K2NiGeO4 [Pc] was studied in PBE+U, where its maximum atom-resolved spin moment equals 1.790 Bohr magnetons.
Within r²SCAN, NdOBr (neodymium oxybromide) [Cmme, #67] is found to have a maximum atom-resolved spin moment of 2.686 Bohr magnetons.
BaMnSb2 [I4/mmm] (-0.75% uniaxial strain along [001]) was studied in r²SCAN+rVV10, where its maximum atom-resolved spin moment equals 4.168 Bohr magnetons, its total energy per atom referenced to zero strain equals 0.240 meV atom⁻¹ and its σ (uniaxial, tension positive) equals -0.353 GPa. Measurements on BaMnSb2 (I4/mmm) find an ordered moment of 3.95 μB (for Mn, at 4 K, by neutron diffraction, on a single crystal).
Sr2CoSe3O9 [P-1, #2] was studied in PBE+U, where its maximum atom-resolved spin moment equals 2.730 Bohr magnetons.
Within PBE+U, Li4FeOsO6 [C2] is found to have a maximum atom-resolved spin moment of 4.220 Bohr magnetons.
LaMn2O4 [C2/c] was studied in PBE+U, where its maximum atom-resolved spin moment equals 4.540 Bohr magnetons.
Within PBE, ZnFe2HfO6 [R3] (+1.5% shear strain between [0001] and [11-20]) (remark: doubtful: differences from other cells or methods may come from unequal k-meshes, smearings or other settings) is found to have a maximum atom-resolved spin moment of 3.513 Bohr magnetons.
Within PBE, LaY3Ni2Si6 [P6/mmm] is found to have a maximum atom-resolved spin moment of 0.000 Bohr magnetons.
A freestanding sheet of NiBrI was studied in LAK, where its maximum atom-resolved spin moment equals 1.454 Bohr magnetons.
alpha-iron(II) sulfate [Cmcm, #63] (opposite spins on successive (010) layers) was studied in revPBE, where its maximum atom-resolved spin moment equals 3.634 Bohr magnetons. Experimentally, FeSO4 (CrVO4 type, Cmcm) has an ordered moment of 4.1 μB (for Fe).
intermetallic LuNiSn4 [Cmmm, #65] was studied in PBE, where its maximum atom-resolved spin moment equals 0.000 Bohr magnetons.
Within LDA+U, Rb3CrBr6 (rubidium chromium bromide) [I4/mmm, #139] is found to have a maximum atom-resolved spin moment of 3.248 Bohr magnetons.
Within r²SCAN, RbKCrO3 (rubidium potassium chromium oxide) [Cmce, #64] is found to have a maximum atom-resolved spin moment of 1.750 Bohr magnetons.
K2Na6Mn5O10 [Cm] was studied in r²SCAN, where its maximum atom-resolved spin moment equals 3.410 Bohr magnetons.
Within PBE, intermetallic Ni4Ag3Sn11 [Amm2, #38] is found to have a maximum atom-resolved spin moment of 0.000 Bohr magnetons.
Within HSEsol, SrEuCuO4 [I4mm] is found to have a maximum atom-resolved spin moment of 5.874 Bohr magnetons.